Simulation summary

With r2SCAN, we obtain for Si6C5Ge (P3m1) (remark: doubtful) a near-Fermi-level density of states (DOS, window half-width ≈ 0.4 eV) of 0.107 states/eV per atom.

With SevenNet-0 (machine-learned potential), we obtain for PdPtSi2 (Pmc21) ((001) plane strained biaxially by -2%) an atomic volume of 15.1 Å³ per atom.

With B3LYP, we obtain for ordered HfS0.5Se1.5 (P3m1) (-1.5% biaxial (0001) strain at constant perpendicular cell length) a calculated minimum direct band gap of 2.298 eV. When unstrained HfS0.5Se1.5 (alloy, P-3m1) is measured, the band gap is 1.35 eV (300 K, optical absorption edge).

With HSEsol, we obtain for Al2AsSb (Cm) (Cm order with 61% unlike pairs) a calculated E_gap of 1.57 eV.

Calculations on ordered Si0.5Ge0.5 (R3m) ((0001) plane strained biaxially by +1.6%) with GFN1-xTB (tight binding) (remark: doubtful: the gap is so narrow that the bands may be crossed or inverted) yield a calculated E_gap of 0.08 eV. Experimentally, Si0.5Ge0.5 (alloy, amorphous) has an optical gap of 1.45 eV (film, hydrogenated a-Si,Ge:H, about 50 at.% Ge, glow discharge, Tauc plot).

Calculations on W3MoS12 (P4) with PBE+U yield a hole eff. mass (directional harmonic avg.) of 3.859 m₀.

Calculations on InScY2N4 (R3m) (-4.5% biaxial (0001) strain at constant perpendicular cell length) with PET-OMat-S (machine-learned potential) yield an energy difference ΔE with respect to the unstrained lattice of 77.48 meV/atom and a mean in-plane stress σ∥ (positive = tensile) of -22.58 GPa.

With PBEsol, we obtain for InBSb2 (R3m) (at 4.5 GPa) an atomic volume of 23.2 Å³ per atom.